First-principles data

Tl5Br4I (space group C2/m), (110) surface, 8.9 Å film by HSEsol -> calculated Eg (direct) 3.439 eV
tetragonal Bi5Ba8Se (space group I-4, tetragonal) by DFT-r2SCAN -> DOS near EF (about ±0.4 eV) 0.675 states/eV per atom
tetragonal NaCsSb (space group I4/mmm, tetragonal), (100) facet, slab thickness = 8.2 Å by DFT-r2SCAN -> mean nearest-neighbour distance 3.253 Å, slab thickness between the outermost nuclei 7.016 Å, min. internuclear distance 2.843 Å
monoclinic Pb4Sr4SiGe3 (space group Pm, monoclinic) by DFT-r2SCAN -> V/N 29 Å³ per atom
MgNi4P2 (space group R-3m) by r²SCAN+rVV10 -> DOS near EF (about ±0.2 eV) 0.533 states/eV per atom
monoclinic ordered Sn1.5Si1.5N4 (space group Pm, monoclinic) by PBEsol+D3 (remark: doubtful: it includes the strain energy of another functional's geometry) -> E_mix (ref. Si3N4 and Sn3N4, both P63/m) 109.7 meV/atom
LiSc2BiO6 (space group R3) by DFT-PBEsol -> calculated HOMO-LUMO energy gap ΔEHL 1.988 eV
monoclinic Ge6SiC (space group Cm, monoclinic), (010) facet, slab thickness = 3.8 Å by DFT-PBEsol -> E_vac − E_CBM 4.3 eV
tetragonal cesium superoxide (space group I4/mmm, tetragonal), (001) facet, slab thickness = 14.3 Å by rev-vdW-DF2 -> calculated Eg 0.0 eV
orthorhombic Sn4RhLa2 (space group Amm2, orthorhombic), (010) facet, slab thickness = 4.6 Å by DFT-HSE06 (remark: doubtful: it includes the strain energy of another functional's geometry) -> specific surface energy 1.0 J m-2
trigonal CrMoWC3 (space group P3m1, trigonal), (11-20) facet, slab thickness = 5.7 Å by DFT-r2SCAN -> workfunction 4.4 eV
hexagonal Ir6CrV (space group P-6m2, hexagonal), neutral vanadium antisite on the iridium site (site 1 of 2), 24-atom supercell, elemental reference states by MS-B86bl (remark: doubtful: it includes the strain energy of another functional's geometry) -> ΔEf -0.2 eV
orthorhombic Sc2S2Te (space group Immm, orthorhombic) by MACE-MPA-0 (machine-learned potential) -> formation energy -1.7 eV/atom
hexagonal SnAg6Sb (space group P-6m2, hexagonal) by PBEsol+D3 (remark: doubtful: it includes the strain energy of another functional's geometry) -> formation energy 0.0 eV/atom
tetragonal AuNi8 (space group I4/mmm, tetragonal) by MACE-MPA-0 (machine-learned potential) -> elastic tensor component C44 117.4 GPa, ν_VRH 0.311
Nb2WCrC2 (space group P4mm), neutral W vacancy, 24-atom cell by DFT-r2SCAN -> largest host-atom relaxation distance 0.075 Å
monoclinic PtNi3Nb8 (space group C2/m, monoclinic) by DFT-r2SCAN -> V/N 16 Å³ per atom
TaW2MoP4 (space group P3m1), S substituting for P (next to 3 Mo and 3 W), 1 in 16 by MS-B86bl (remark: doubtful: it includes the strain energy of another functional's geometry) -> substitution energy E_sub 1.1 eV
monoclinic In3Se2S2 (space group C2/m, monoclinic), (010) facet, slab thickness = 9.6 Å by DFT-PBEsol -> workfunction 4.7 eV
tetragonal AlCu4Y5 (space group P4/mmm, tetragonal), (110) facet, slab thickness = 9.7 Å by vdW-DF3-opt2 -> calculated Eg 0.0 eV
tetragonal AlAgRuTi (space group I-4m2, tetragonal) by PET-OMAD-S (machine-learned potential) -> bulk modulus K 160 GPa
tetragonal Ga4Y3La (space group P4/mmm, tetragonal), lead substituting for gallium, substituted fraction x = 1/16 by DFT-HSE06 -> substitution energy E_sub 0.4 eV
Si4C (space group C2), P substituting for Si (site 4 of 5), 1 in 32 by DFT-r2SCAN -> substitution energy E_sub 1.1 eV
TiW6 (space group R-3m), Ta substituting for Ti, 1 in 4 by DFT-HSE06 (remark: doubtful) -> substitution energy E_sub -0.1 eV
monoclinic GaCu2Ca2 (space group C2/c, monoclinic), (010) facet, slab thickness = 8.3 Å by HSEsol -> calculated Eg 0.0 eV
Lu3Au5 (space group P-62m) by DFT (LDA) (remark: doubtful: it includes the strain energy of another functional's geometry) -> formation energy -0.8 eV/atom
BaPd5 (space group P6/mmm), Ag substituting for Pd (6-fold site), 1 in 30 by r²SCAN+SOC (remark: doubtful: it includes the strain energy of another functional's geometry) -> substitution energy E_sub 0.0 eV
trigonal KInW2O8 (potassium indium tungstate) (space group P-3m1, trigonal), neutral oxygen self-interstitial, supercell of 36 atoms by DFT-HSE06 -> largest host-atom relaxation distance 0.688 Å
A15 Nb3Si, gold substituting for silicon, substituted fraction x = 1/8 by r²SCAN+SOC -> DOS near EF (about ±0.4 eV) 0.966 states/eV per atom
hexagonal SnZr4PN2 (space group P-6m2, hexagonal), neutral oxygen interstitial defect, 32-atom supercell, elemental reference states by DFT (LDA) (remark: doubtful: it includes the strain energy of another functional's geometry) -> ΔEf -3.0 eV
orthorhombic AgNCO (space group Cmcm, orthorhombic), silicon substituting for oxygen, doped with 8.33% silicon by rVV10 -> calculated widest gap in the density of states around EF 0.685 eV, calculated HOMO-LUMO energy gap ΔEHL 0.148 eV [expt.: undoped AgNCO (Cmcm): optical gap 4.0 eV (optical)]
tetragonal Mn4Cr3 (space group I4/mmm, tetragonal) by DFT-PBEsol -> DOS near EF (about ±0.2 eV) 1.318 states/eV per atom, arithmetic mean of the Voigt and Reuss shear moduli 131.4 GPa, E_VRH 343.0 GPa, elastic tensor component C11 500.7 GPa, elastic tensor component C12 191.0 GPa, elastic tensor component C13 197.8 GPa